We ran LDA on Ba2ZrPtO6 in Fm-3m and found that its average volume per atom is 13.2 Å3/atom.

When CdSe (cadmium selenide) in R3m, rhombohedral is calculated with r²SCAN, the average volume per atom is 28.9 Å3/atom. In the lab, CdSe (P63mc) shows a volume of 28.05 Å³/atom (diffraction).

We ran r²SCAN on Sn3Ge5 in Cm and found that its average volume per atom is 27.3 Å3/atom.

We ran SOGGA on Ba2CaMg in Imm2, orthorhombic and found that its average volume per atom is 40.1 Å3/atom.